At the rev-vdW-DF2 level, ordered AlSe0.5S0.5 (space group P3m1, #156) shows a volume of 26.1 Å3/atom.

At the r2SCAN meta-GGA level, Co6TmSi4 (space group P-6m2, #187) shows a volume of 11.9 Å3/atom.

According to r2SCAN meta-GGA, InGd3 (space group Pm-3m, #221) has a volume of 29.2 Å3/atom.

According to r2SCAN+rVV10, Sn2HgMgAs4 (space group I-4, #82) has a volume of 27.7 Å3/atom.

According to r2SCAN+rVV10, Pd3Mg5 (space group I4/mcm, #140) has a volume of 17.4 Å3/atom.

At the r2SCAN meta-GGA level, Al5Sr3 (space group P6_3/mmc, #194) shows a volume of 26.4 Å3/atom.

At the r2SCAN+rVV10 level, WTi3C4 (space group R-3m, #166) shows a volume of 10.1 Å3/atom.

At the r2SCAN meta-GGA level, NiY2BaO5 (space group Immm, #71) shows a volume of 13.6 Å3/atom. As measured, it has a volume of 13.63 Å³/atom (294 K, diffraction).

According to r2SCAN+U, CrSnAsO6 (space group P42nm) has a volume of 10.3 Å3/atom.

According to r2SCAN meta-GGA, Ni4CoLa (space group Cmmm, #65) has a volume of 14.2 Å3/atom.

According to r2SCAN meta-GGA, Ni5B3 (space group I4/mcm, #140) has a volume of 8.4 Å3/atom.

At the r2SCAN meta-GGA level, CdGaSbTe (space group R3m) shows a volume of 31.9 Å3/atom.

At the r2SCAN+rVV10 level, AuCa2N (space group Cmcm, #63) shows a volume of 19.3 Å3/atom. In experiments on it, the volume is 19.89 Å³/atom (diffraction).

At the HSEsol level, AgPb11Sn4Te16 (space group P1) shows a volume of 32.2 Å3/atom.

According to r2SCAN+rVV10, Cu7Ni3 (space group R-3m, #166) has a volume of 11.0 Å3/atom.

According to r2SCAN+rVV10, ordered InAs0.25P0.75 (space group Amm2, #38) has a volume of 26.1 Å3/atom.

According to r2SCAN+D4, ordered SiTe0.875S0.125 (space group P-1, #2) has a volume of 26.1 Å3/atom.

At the r2SCAN meta-GGA level, EuAl12O19 (space group P63mc) shows a volume of 9.2 Å3/atom.

At the r2SCANh level, Mg26SnSe27 (space group Fm-3m) shows a volume of 20.7 Å3/atom.

At the DFT (PBEsol) level, ZrGa15Zn8O32 (space group R-3m, #166) shows a volume of 10.6 Å3/atom.

According to r2SCAN meta-GGA, Tl6TeO6 (space group R-3, #148) has a volume of 19.5 Å3/atom. Measurements on it find a volume of 19.02 Å³/atom (diffraction).

According to r2SCAN meta-GGA, Ir2Er3Li (space group P4/mmm, #123) has a volume of 21.4 Å3/atom.

According to r2SCAN meta-GGA, LuIn17Al6O36 (space group P1) has a volume of 11.9 Å3/atom.

At the r2SCAN meta-GGA level, ZrB (zirconium monoboride) (space group Pnma, #62) shows a volume of 13.6 Å3/atom.